C1 Li1 [Immm, orthorhombic] ([001] axis strained uniaxially by +1.5%) was studied in DFT-PBE, where its lattice constant a equals 3.620 Å, its lattice constant b equals 4.840 Å, its lattice constant c equals 5.466 Å, its density equals 1.314 g/cm³, its mean distance to the nearest neighbour equals 1.736 Å and its shortest distance from Li to its first shell of neighbours equals 2.213 Å. Measurements on C1 Li1 (Immm) find a = 3.652, b = 4.831, c = 5.434 Å (diffraction, on the paper's own axes). Measurements on unstrained C1 Li1 (orthorhombic, Immm) find a density of 1.3 g/cm³. Within DFT-PBEsol, RuCo2PdSi8 [Pmmm] is found to have a formation energy of -0.47 eV/atom. C2 Rh6 S2 Sc1 [Pm, monoclinic] was studied in DFT-PBEsol, where its density of states within about 0.4 eV of the Fermi level equals 0.590 states/eV per atom. Ba1 Fe2 La2 O7 [I4/mmm, tetragonal] was studied in PBE+U, where its magnetic moment equals 0.00 μB/atom. Within MACE-MPA-0 (machine-learned potential), Cu2 Th1 [P6/mmm, hexagonal] is found to have a shear modulus (Hill average) of 31.59 GPa, a Young's modulus (Hill average) of 85.84 GPa, an elastic constant C11 of 149.6 GPa, an elastic constant C12 of 84.72 GPa, an elastic constant C13 of 78.58 GPa and an elastic constant C33 of 131.7 GPa. Mg1 O3 Si1 [R32, rhombohedral] was studied in GW (G₀W₀@PBE), where its calculated band gap equals 7.87 eV. Measurements on Mg1 O3 Si1 (enstatite, Pbca) find a band gap of 8.8 eV (300 K, normal-incidence specular reflectance). Within DFT-r2SCAN, a sheet of MnOBr is found to have a calculated band gap of 0.00 eV. Within DFT (LDA), NbMo3C2N2 [Pm] (-2.4% biaxial strain in the (010) plane, other dimensions held) is found to have a density of states within about 0.2 eV of the Fermi level of 0.248 states/eV per atom, an energy relative to the unstrained cell of 37.60 meV/atom and a mean in-plane stress, positive in tension of -25.76 GPa.